DFT results

We ran PET-OMAD-S (machine-learned potential) on cubic PbF2 (under biaxial strain of +3% in the (111) plane, other dimensions fixed) and found that its strain energy is 13.65 meV per atom and its ⟨σ∥⟩ (tension positive) is 4.075 GPa.

When monoclinic AlNO4 (space group #4) is calculated with r²SCAN (remark: doubtful: it includes the strain energy of another functional's geometry), the relative total energy (P3121 phase taken as zero) is 8.70 meV per atom.

When orthorhombic WMo3Te8 (space group #25) ((010)-plane biaxial strain: -2%) is calculated with HSE06@PBE, the theoretical Eg^dir is 1.182 eV.

When orthorhombic BrF3 (space group #36) (under biaxial strain of +1% in the (001) plane, other dimensions fixed) is calculated with HSE06@PBE, the theoretical bandgap energy is 3.78 eV.

We ran WC on a sheet of VSnSe4 (-1% uniaxial strain in its plane, at right angles to a shortest lattice vector) and found that its electron work function is 5.61 eV.

When cubic Ag2TaNbO6 (space group #225) is calculated with PBEsol (remark: without LO-TO splitting), the highest optical phonon frequency at Γ is 944 cm-1.

When trigonal SnNbS2Se2 (space group #156) (at 2 GPa) is calculated with PBE+D3(BJ), the volume is 20.4 Å3/atom.

When tetragonal InNaSe (space group #123) is calculated with optB86b-vdW (remark: doubtful: it includes the strain energy of another functional's geometry), the formation energy from the elements is -0.45 eV atom⁻¹.

We ran PBE on rhombohedral Ge3Si3N8 (space group #146) (uniaxially strained by +0.75% along [0001]) and found that its mean transverse strain ε_trans is -0.142 %.

When monoclinic CoNi2Cu (space group #10) (uniaxially strained by -0.8% along [010]) is calculated with PBEsol, the longest center-to-vertex distance in the Ni coordination polyhedron is 2.482 Å and the mean transverse strain ε_trans is 0.227 %.

When tetragonal AgLi (space group #123) is calculated with RPBE, the volume is 17.0 Å3/atom. Experiment gives AgLi (Pm-3m) a volume of 15.90 Å³/atom (diffraction).

When triclinic MnV2P4O14 (space group #2) is calculated with PBE+U, the formation energy from the elements is -2.66 eV atom⁻¹.

We ran r²SCAN on rock-salt TiN (space group #225) (uniaxially strained by +1.5% along [111]) and found that its volume is 9.6 Å3/atom. In the lab, unstrained TiN (Fm-3m) shows a volume of 9.49 Å³/atom (diffraction).

We ran PET-OMAD-S (machine-learned potential) on monoclinic Ga2Al2P3As (space group #8) (+1.5% strain along [001], no Poisson relaxation) and found that its strain energy is 1.942 meV per atom and its applied uniaxial stress (σ > 0 for tension) is 1.992 GPa.

We ran optB88-vdW on 1T-HfSe2 (space group #164) and found that its volume is 25.4 Å3/atom.

We ran PBE on B2 AgLa and found that its volume is 28.1 Å3/atom. Experimentally, it has a volume of 26.58 Å³/atom (diffraction).

When hexagonal TaB2 is calculated with PBEsol, the ρ is 12.39 g/cm^3, the ⟨dNN⟩ is 1.997 Å, the unit-cell edge length a is 3.087 Å, the c is 3.290 Å and the ⟨d⟩ from the Ta site to its 12 NNs is 2.425 Å. Experimentally, TaB2 (P6/mmm) has a density of 12.4 g/cm³ (ceramic, bulk density) and a = 3.078 Å (hexagonal).

When B2 NiAl (space group Pm-3m) is calculated with PBE, the C44 is 117.8 GPa. As measured, NiAl (Pm-3m) has a C44 of 116.8 GPa (single crystal).

We ran PET-OMat-S (machine-learned potential) on tetragonal MnFeCo3Pd3 (space group #99) (remark: without LO-TO splitting) and found that its highest optical phonon frequency at Γ is 241 cm-1.

We ran rSCAN on Au3CdSn (space group P3m1) and found that its electronic DOS in a window of about ±0.2 eV centered on the Fermi energy is 0.270 states/eV per atom.

We ran PBEsol on orthorhombic Li6CoMnN4 (space group #23) ((001)-plane biaxial strain: -1.5%) (remark: doubtful) and found that its longest center-to-vertex distance in the Li coordination polyhedron is 2.456 Å and its out-of-plane strain normal to (001) is 0.280 %.

When trigonal GeSSe (space group #156) is calculated with PET-MAD-S 1.6+D3(BJ) (machine-learned potential), the incompressibility is 39 GPa.

When Hf2SnGeO8 (space group Cmmm) (-0.5% biaxial strain in the (001) plane) is calculated with PBE, the electron effective mass m* is 0.33 m0.

We ran PBE on orthorhombic tridymite (SiO2) (space group #20) (under biaxial strain of +2.4% in the (001) plane, other dimensions fixed) (remark: without LO-TO splitting) and found that its highest optical phonon frequency at Γ is 1223 cm-1. When unstrained SiO2 (rutile (stishovite), P42/mnm) is measured, the highest zone-centre phonon is 967 cm⁻¹ (Raman scattering).